At the PBE+D3(BJ) level, Cd3ZnSe2Te2 [P3m1, No. 156] (remark: doubtful: it includes the strain energy of another functional's geometry) shows a ΔHf of -0.43 eV atom⁻¹.

According to DFT-PBE, calcite-type zinc carbonate (P = 15 GPa) has a cell volume per atom of 8.9 A^3/atom. Experimentally, ZnCO3 (R-3c) at ambient pressure has a volume of 9.39 Å³/atom (diffraction).

At the DFT-PBEsol level, NaAg2 [Fd-3m, No. 227] (P = 2.5 GPa) shows a theoretical density of 6.819 g/cm3.

At the DFT-PBE level, B2 RuAl [Pm-3m] (+2% uniaxial strain along [111], other dimensions held) shows a density of states N(E) averaged over approximately EF ± 0.2 eV of 0.836 states/eV per atom, an avg. Fermi velocity vF of 5.311 10⁵ m/s, an E(ε) − E(0) of 5.735 meV/atom and an axial stress under uniaxial loading (tensile positive) of 6.771 GPa.

At the DFT-PBE level, HfZrNbN3 [Imm2] (+1.6% biaxial strain in the (001) plane) shows a longest center-to-vertex distance in the Hf coordination polyhedron of 2.285 Å and a strain perpendicular to the (001) plane of -1.260 %.

According to DFT (r2SCAN), lambda-manganese dioxide has a maximum site-projected spin moment of 2.615 μ_B. When MnO2 (P42/mnm) is measured, the ordered moment is 2.34 μB (for Mn).

According to PBE0@PBE, Pb2SO5 [C2/m] has a calculated energy band gap of 5.04 eV.

At the WC level, Au3AgCuIn [P-6m2] (at 2.5 GPa) shows a density of states N(E) averaged over approximately EF ± 0.2 eV of 0.284 states/eV per atom.